Computed values

Cd2Ta2O7 in C2/m by SOGGA11-X => calculated electronic band gap 6.61 eV [measured: Cd2Ta2O7 (Fd-3m): band gap 3.35 eV]
Zr2Co2Al in Immm, (100) surface, 8.0 Å film by HSE12s => calculated electronic band gap 0.00 eV
Au4AgIn in P2/m by r2SCAN => calculated electronic band gap 0.00 eV
Y2CuGa in Fm-3m by HSE06 => calculated electronic band gap 0.00 eV
(10-10) Cs2SnCl6 surface in P-3m1, 18.7 Å film by HSE06 => calculated electronic band gap 4.18 eV [measured: bulk Cs2SnCl6 (Fm-3m): optical gap 4.89 eV (powder, diffuse reflectance)]
(10-10) K2UF6 surface in P-62m, 11.3 Å film by HSE06 => calculated electronic band gap 3.48 eV
Mg2Zn2Al, (100)-cut slab, about 13 Å thick (on the ordered crystal's own axes), with Pb for the outermost Mg by HISS => calculated electronic band gap 0.00 eV
(100) Cs2SnBrI3 surface in Immm, 14.4 Å film by LDA => calculated electronic band gap 1.31 eV
(010) Cd2HgZn2S5 surface in Cm, 6.0 Å film by HSE06 => calculated electronic band gap 2.67 eV
(11-20) LiNbO3-type MgTiO3 surface in R3c, 10.1 Å film by HISS => calculated electronic band gap 5.33 eV [measured: bulk MgTiO3 (R-3): band gap 3.7 eV (298 K)]
Rh3GeBi2 in Cmc2_1 by HISS => calculated electronic band gap 0.00 eV
(100) Co3AlSi5 surface in C2/c, 11.4 Å film by HSEsol => calculated electronic band gap 0.00 eV